DFT results

Task: estimate the DFT-HSE06 result for zinc-blende CuCl (space group F-43m) (remark: doubtful: the cells may differ in a second way, such as a distortion that only some of them made, so their differences needn't come from the stated change).
Answer: calculated band gap 2.3 eV
In experiments on CuCl (F-43m), the band gap is 3.4 eV.

Q: What does DFT-PBEsol give for Cd₃HgTe₄ (space group P4̄3m)?
A: The calculated widest gap near the Fermi level is 0.243 eV and the calculated gap between filled and empty levels is 0.243 eV.
When Cd0.75Hg0.25Te (alloy, F-43m) is measured, the optical gap is 1.15 eV (film, electrodeposited as x = 0.72, annealed at 300 C with Hg loss, optical absorption).

Q: What does B3LYP give for InN₃Sr₃ (space group P6₃/m)?
A: The calculated band gap is 1.7 eV.

Task: estimate the DFT-HSE06 result for wurtzite GaSb (space group P63mc).
Answer: calculated smallest direct gap 0.744 eV
When GaSb (P63mc) is measured, the band gap is 0.84 eV (nanostructure, monochromated valence EELS onset).

Q: What does WC give for Co on the Fe site (CoFe) in Heusler Fe₂SnTi (12.5% Co doping)?
A: The density of states within about 0.4 eV of the Fermi level is 0.519 states/eV per atom, the net spin moment of the cell is 0.010 μB and the largest spin moment on one atom is 0.008 μB.

Task: estimate the DFT-r2SCAN result for a MgN₂Si(112̄0) slab (space group R3̄m) (7.1 Å thick).
Answer: surface energy 2.6 J/m²

Task: estimate the DFT-PBE result for FePd (space group P6₃/mmc).
Answer: density of states within about 0.2 eV of the Fermi level 0.888 states/eV per atom, mean Fermi velocity 3.549 10⁵ m/s, spin polarisation near the Fermi level -69.02 % and largest spin moment on one atom 2.989 μB
Measurements on FePd (CuAuI type, P4/mmm) find an ordered moment of 2.85 μB (for Fe).

Task: estimate the WC result for NbGa3 (space group Fmmm).
Answer: density of states within about 0.4 eV of the Fermi level 0.215 states/eV per atom

Task: estimate the DFT-HSE06 result for an isolated sheet of chloromagnesite (Cl₂Mg) (layer count 3).
Answer: calculated smallest direct gap 7.300 eV
In experiments on bulk Cl2Mg (R-3m), the band gap is 9.2 eV.

Task: estimate the HSE06@PBE result for an isolated sheet of InSbSeTe₂ (space group R3m) (layer count 2) (remark: doubtful).
Answer: electron affinity 4.1 eV

Task: estimate the DFT-PBE result for the (110) surface of RuZnB4 (space group Pmm2) (4.9 Å film).
Answer: mean distance to the nearest neighbour 1.833 Å, distance between the film's outermost nuclei 3.117 Å and shortest distance between two atoms 1.641 Å

Task: estimate the DFT-PBE result for a HfN₂Ti₃(0 1 0) slab (space group Amm2) (13.9 Å thick) (remark: doubtful: it includes the strain energy of another functional's geometry).
Answer: surface energy 2.2 J/m²

Q: What does DFT-r2SCAN give for a neutral missing Ti atom (VTi) in HfO₈Ti₂Zr (space group C222) (relative to the pure elements, supercell of 36 atoms) (remark: doubtful: it includes the strain energy of another functional's geometry)?
A: The formation energy is 13.2 eV.

Task: estimate the DFT-PBEsol result for CoMnNiPd (space group Pmm2).
Answer: longitudinal speed of sound in a polycrystal 5.609 km/s, transverse speed of sound in a polycrystal 2.961 km/s and elastic Debye temperature 428.1 K

Task: estimate the HSE06@PBE result for ClRb (space group Pm3̄m).
Answer: calculated smallest direct gap 6.528 eV
In the lab, ClRb (NaCl type, Fm-3m) shows a band gap of 8.2 eV.

Q: What does PBE+U give for a rutile O₂V(0 0 1) slab (space group P4₂/mnm) (5.7 Å thick)?
A: The electron affinity is 4.9 eV.

Task: estimate the DFT-r2SCAN result for Li substituting for Ni in NiCu2Al3 (space group P2/m) (1 in 4) (remark: doubtful: it includes the strain energy of another functional's geometry).
Answer: substitution energy 1.3 eV

Task: estimate the DFT-r2SCAN result for the (001) surface of fcc La (space group Fm-3m) (10.3 Å film).
Answer: surface energy 0.8 J/m²

Q: What does DFT (LDA) give for NbSSeTe₂W (space group P3m1)?
A: The calculated band gap is 0.0 eV.

Q: What does DFT (LDA) give for Ir₃Ni₂ (space group C2/m)?
A: The calculated band gap is 0.0 eV.

Task: estimate the PET-MAD-S 1.6 (machine-learned potential) result for GeMgN₂ (space group R3m) (remark: without LO-TO splitting).
Answer: highest zone-center phonon 854 cm⁻¹

Task: estimate the MACE-MPA-0 (machine-learned potential) result for AlGaN₂ (space group Cm).
Answer: formation energy -1.0 eV per atom

Task: estimate the rSCAN result for Al substituting for Si in GeSiO4 (space group I-4) (1 in 5) (remark: doubtful: it includes the strain energy of another functional's geometry).
Answer: substitution energy 2.8 eV

Q: What does EAM (force field) give for the (100) surface of MoFeAl (space group I4mm) (7.1 Å film)?
A: The surface energy is 1.8 J/m².

Task: estimate the WC result for CuInY₂ (space group P4/mmm).
Answer: calculated band gap 0.0 eV

Q: What does SevenNet-0 (machine-learned potential) give for CoCu₂Ni (space group I4̄m2)?
A: The volume is 11 Å³ per atom.

Task: estimate the DFT (LDA) result for P on the C site (PC) in CHf (space group I4/mmm) (25% P-doped, under +1% (001) epitaxial strain).
Answer: density of states within about 0.4 eV of the Fermi level 0.213 states/eV per atom

Q: What does DFT-r2SCAN give for an AlAs₂In(101̄0) slab (space group P3̄m1) (13.3 Å thick)?
A: The mean distance to the nearest neighbour is 2.609 Å, the distance between the film's outermost nuclei is 12.57 Å and the shortest distance between two atoms is 2.498 Å.

Task: estimate the DFT-PBEsol result for rock-salt SnTe (remark: doubtful).
Answer: longitudinal speed of sound in a polycrystal 3.685 km/s, transverse speed of sound in a polycrystal 2.186 km/s and elastic Debye temperature 229.6 K
Experimentally, SnTe (Fm-3m) has a longitudinal speed of sound of 3250 m/s, or 3.25 km/s (ultrasonic pulse echo), a transverse speed of sound of 1750 m/s, or 1.75 km/s (ultrasonic pulse echo) and a Debye temperature of 150 K (rock salt, 300 K).

Q: What does rVV10 give for Ge₂SSe (space group P2₁/m)?
A: The mean spacing of the layers is 5.532 Å.

Q: What does DFT-PBE give for a NiW₃(1 1 1) slab (space group Pm3̄m) (11.2 Å thick)?
A: The density of states within about 0.2 eV of the Fermi level is 0.951 states/eV per atom.

Task: estimate the DFT-PBE result for O₃Sc₂ (space group R3̄c).
Answer: calculated widest gap near the Fermi level 4.241 eV and calculated gap between filled and empty levels 4.241 eV
Experiment gives O3Sc2 (bixbyite, Ia-3) a band gap of 6.3 eV.